First-principles data

RbYCr2O6 (P4/mmm) by DFT-PBEsol (remark: doubtful: it includes the strain energy of another functional's geometry) -> formation energy per atom -2.28 eV per atom
SrIn2As2 (P63/mmc) by DFT-PBEsol (remark: without LO-TO splitting) -> highest phonon wavenumber at q = 0 (without LO–TO splitting) 205 1/cm
GaS, sheet by PBE0 -> valence band maximum below the vacuum level 7.21 eV
LaPtSn (P-62m) by DFT-PBEsol -> ρ_calc 10.83 g/cm^3, mean NN distance 2.929 Å, a 7.592 Å, c-axis length 4.173 Å, mean distance d_avg of the 9 nearest atoms from the Pt site 2.996 Å; vs experimental value: a = 7.626, c = 4.186 Å (Guinier X-ray powder diffraction)
Ge2Si (Imma) by Tersoff (force field) -> volume per atom 21.7 Å³ per atom
SrInVO4 (I4mm) by DFT-r2SCAN -> density of electronic states g(E) within roughly 0.2 eV on either side of the Fermi level 0.234 states/eV per atom
NbWS2Se2 (Pm), ε = +1.5% along [010], all other strain components zero by DFT (LDA) -> density of electronic states g(E) within roughly 0.4 eV on either side of the Fermi level 0.381 states/eV per atom
Sr3Nb2S7 (C2/m), at a pressure of 0.5 GPa by DFT-PBEsol -> volume per atom 22.8 Å³ per atom